First-principles data

## trigonal GaTaHfC in P-3m1, -1% equibiaxial strain in (11-20)
OFR2 results
density of states within about 0.2 eV of the Fermi level: 0.291 states/eV per atom

## Cs3KMoWO8 in P3m1
hybrid DFT (HSE06) results
computed band gap: 6.37 eV

## Mo2GaC MAX phase in P63/mmc, +2% biaxial strain in the (0001) plane
DFT-LDA results
density of states within about 0.2 eV of the Fermi level: 0.558 states/eV per atom
energy relative to the unstrained cell: 6.853 meV/atom
mean in-plane stress, positive in tension: 4.163 GPa

## tetragonal Hg2AgBSe4 in I-4, +0.8% equibiaxial strain in (001)
LC-ωPBE results
computed smallest direct gap: 4.998 eV

## hexagonal ordered Hf0.75Zr0.25C in P-6m2
DFT (r2SCAN) results
energy of formation: -0.90 eV per atom

## PbZn3Te4 in P-43m
optB88-vdW results
remark: doubtful: the pseudopotential, basis or grid may have caused an error; without LO-TO splitting
top optical phonon: 159 cm⁻¹

## rhombohedral Zn2Cd2SnTe5 in R3m
DFT (r2SCAN) results
remark: without LO-TO splitting
top optical phonon: 176 cm⁻¹

## defect chalcopyrite cadmium gallium sulfide in I-4
DFT (r2SCAN) results
remark: without LO-TO splitting
top optical phonon: 363 cm⁻¹
experiment: highest zone-centre phonon = 367 cm⁻¹ (infrared reflectivity)

## Nb2CN in Pmmn
WC results
density of states within about 0.2 eV of the Fermi level: 0.408 states/eV per atom

## rhombohedral ordered Cd0.6Zn0.4S0.8Te0.2 in R3m
hybrid DFT (HSE06) results
remark: doubtful: it includes the strain energy of another functional's geometry
energy of formation: -0.73 eV per atom

## tetragonal Zn2MgS2Se in I-4m2
PET-MAD-S 1.6 (machine-learned potential) results
lowest optical phonon at the zone centre (negative if imaginary): 77.13 cm⁻¹
mean lattice thermal conductivity at 300 K: 14.87 W/(m K)
lattice thermal conductivity across the c axis at 300 K: 16.56 W/(m K)
mean lattice thermal conductivity at 300 K with a single isotope of each element: 15.46 W/(m K)

## monoclinic ScSrS2Cl in C2/m
DD-r2SCANH results
computed band gap: 3.79 eV

## Na2Ga2S3Se in P3m1, at 3 GPa
HSE06+D3(BJ) results
lowest optical phonon at the zone centre (negative if imaginary): -31.56 cm⁻¹

## orthorhombic PdKCsCl4 in Pmmm, -3% equibiaxial strain in (001)
DFT-LDA results
energy relative to the unstrained cell: 6.503 meV/atom
mean in-plane stress, positive in tension: -1.234 GPa

## monoclinic Ti2Zr4O3 in C2/m
DFT-LDA results
energy of formation: -2.10 eV per atom

## orthorhombic MnHf2N in Cmcm
DFT (PBEsol) results
lowest optical phonon at the zone centre (negative if imaginary): 85.00 cm⁻¹